Formula & Symmetry & Case & Method & Remark & Result & measured \\
\hline
W3GaC2 & P6_3/mmc & - & LDA & - & D(E) averaged from about 0.4 eV below to about 0.4 eV above E_F 0.609 states/eV per atom & - \\
URuB4 & Cmmm & +1% uniaxial strain along [001] & rev-vdW-DF2 & - & D(E) averaged from about 0.4 eV below to about 0.4 eV above E_F 0.975 states/eV per atom & - \\
MnFe3 & Pmma & - & LDA & - & D(E) averaged from about 0.4 eV below to about 0.4 eV above E_F 1.320 states/eV per atom; electron spin polarization in an energy window around E_F 31.33 %; maximum site-projected spin moment 2.055 Bohr magnetons & - \\
Pb3CGe2 & P-4m2 & - & r2SCAN+D3(BJ) & - & D(E) averaged from about 0.4 eV below to about 0.4 eV above E_F 0.233 states/eV per atom & - \\
FeWO4 & P-1 & - & PBEsol & doubtful: it relaxed to a cell whose proportions differ from the given one's by over 8% & D(E) averaged from about 0.4 eV below to about 0.4 eV above E_F 0.485 states/eV per atom; electron spin polarization in an energy window around E_F -99.67 %; maximum site-projected spin moment 3.542 Bohr magnetons & FeWO4 (P2/c): ordered moment 4.75 μB (for Fe, 30 K, neutron powder diffraction) \\
W7Co6 & R-3m & - & HSEsol & - & D(E) averaged from about 0.4 eV below to about 0.4 eV above E_F 0.520 states/eV per atom & - \\
MgTiRh4Zn2 & P4/mmm & P4/mmm order with 100% unlike pairs & N12 & - & D(E) averaged from about 0.4 eV below to about 0.4 eV above E_F 0.431 states/eV per atom & - \\
Cu12Sn3Sb & Fmm2 & - & PBEsol & - & D(E) averaged from about 0.4 eV below to about 0.4 eV above E_F 0.252 states/eV per atom & - \\
Pt7Ni4 & P-1 & - & OFR2 & - & D(E) averaged from about 0.4 eV below to about 0.4 eV above E_F 1.349 states/eV per atom; electron spin polarization in an energy window around E_F -38.12 %; maximum site-projected spin moment 0.828 Bohr magnetons & - \\
Fe2Pt3Pd7 & C2/m & - & r2SCAN+rVV10 & - & D(E) averaged from about 0.4 eV below to about 0.4 eV above E_F 0.817 states/eV per atom; electron spin polarization in an energy window around E_F -29.39 %; maximum site-projected spin moment 3.564 Bohr magnetons & - \\
V2CrIr9 & P4/mmm & - & LDA & - & D(E) averaged from about 0.4 eV below to about 0.4 eV above E_F 0.750 states/eV per atom; electron spin polarization in an energy window around E_F 24.51 %; maximum site-projected spin moment 1.666 Bohr magnetons & - \\
Ba3RuFe2Se9 & P-3m1 & - & HSE06 & - & D(E) averaged from about 0.4 eV below to about 0.4 eV above E_F 0.397 states/eV per atom; electron spin polarization in an energy window around E_F -39.89 %; maximum site-projected spin moment 3.877 Bohr magnetons & - \\
Cu3Nb2S8 & P-3m1 & - & PBEsol+SOC & - & D(E) averaged from about 0.4 eV below to about 0.4 eV above E_F 0.573 states/eV per atom; maximum site-projected spin moment 0.162 Bohr magnetons; largest orbital moment magnitude on any atom 0.013 Bohr magnetons & - \\
CrPt5P & P4/mmm & spins alternating (110) planes & r2SCAN & - & D(E) averaged from about 0.4 eV below to about 0.4 eV above E_F 0.677 states/eV per atom; maximum site-projected spin moment 3.444 Bohr magnetons; energy relative to the FM-initialized state 70.25 meV per Cr atom & - \\
Ca5Ga2P4 & Cmce & - & r2SCAN & - & D(E) averaged from about 0.4 eV below to about 0.4 eV above E_F 0.158 states/eV per atom & - \\
Ni3GaVSe8 & R3m & - & PBEsol & - & D(E) averaged from about 0.4 eV below to about 0.4 eV above E_F 0.527 states/eV per atom & - \\
Fe3CoPtNi7 & Pmmm & - & r2SCAN & - & D(E) averaged from about 0.4 eV below to about 0.4 eV above E_F 0.564 states/eV per atom; electron spin polarization in an energy window around E_F -50.45 %; maximum site-projected spin moment 3.140 Bohr magnetons & - \\
V2RuIrRh8 & C2/m & - & PBEsol & - & D(E) averaged from about 0.4 eV below to about 0.4 eV above E_F 0.923 states/eV per atom & - \\
ordered AlP0.5As0.5 & P-3m1 & - & EV93 & - & D(E) averaged from about 0.4 eV below to about 0.4 eV above E_F 0.185 states/eV per atom & - \\
Sn5C & Fmmm & - & PBEsol & - & D(E) averaged from about 0.4 eV below to about 0.4 eV above E_F 0.305 states/eV per atom & - \\
NaHg & R-3m & at 4 GPa & LAK & - & D(E) averaged from about 0.4 eV below to about 0.4 eV above E_F 0.364 states/eV per atom & - \\
YbRuO3 & Pnma & - & PBEsol & - & D(E) averaged from about 0.4 eV below to about 0.4 eV above E_F 1.935 states/eV per atom; electron spin polarization in an energy window around E_F -58.74 %; maximum site-projected spin moment 0.715 Bohr magnetons & - \\
TaNbZn4Tl2 & P4/mmm & +1% biaxial strain in the (110) plane & WC & - & D(E) averaged from about 0.4 eV below to about 0.4 eV above E_F 0.320 states/eV per atom & - \\
TaVPt2Se8 & P-1 & - & r2SCAN+rVV10 & - & D(E) averaged from about 0.4 eV below to about 0.4 eV above E_F 0.351 states/eV per atom; electron spin polarization in an energy window around E_F 53.49 %; maximum site-projected spin moment 1.787 Bohr magnetons & - \\
ZrTaSn2S8 & P2/m & -1.2% biaxial strain in the (100) plane & SCAN+rVV10 & - & D(E) averaged from about 0.4 eV below to about 0.4 eV above E_F 0.190 states/eV per atom; strain energy E_s 2.519 meV/atom; ⟨σ_∥⟩ (tension positive) -1.113 GPa & - \\
NbMo3S7Se & P3m1 & - & r2SCAN+D3(BJ) & - & D(E) averaged from about 0.4 eV below to about 0.4 eV above E_F 0.201 states/eV per atom & - \\
MnPd4Pt & C2/m & +3% biaxial strain in the (001) plane & HSE06 & - & D(E) averaged from about 0.4 eV below to about 0.4 eV above E_F 0.571 states/eV per atom; electron spin polarization in an energy window around E_F -34.39 %; maximum site-projected spin moment 4.502 Bohr magnetons & - \\
HfW4Si3C8 & P3m1 & -1.5% biaxial strain in the (0001) plane & PBEsol & - & D(E) averaged from about 0.4 eV below to about 0.4 eV above E_F 0.423 states/eV per atom; strain energy E_s 6.975 meV/atom; ⟨σ_∥⟩ (tension positive) -6.325 GPa & - \\
Hf3Zr2WN6 & P3m1 & - & HISS & - & D(E) averaged from about 0.4 eV below to about 0.4 eV above E_F 0.236 states/eV per atom & - \\
NbPt3S4Se4 & P3m1 & at 1 GPa & rMS-RPBEl & - & D(E) averaged from about 0.4 eV below to about 0.4 eV above E_F 0.273 states/eV per atom & - \\
InAs4Al2N7 & R3m & on the lattice of InGa4Al2N7 & PBEsol & - & D(E) averaged from about 0.4 eV below to about 0.4 eV above E_F 0.285 states/eV per atom & - \\
hexagonal Laves phase YOs2 & - & +2.4% biaxial strain in the (0001) plane & PBEsol & - & D(E) averaged from about 0.4 eV below to about 0.4 eV above E_F 0.989 states/eV per atom; ⟨σ_∥⟩ (tension positive) 5.436 GPa & - \\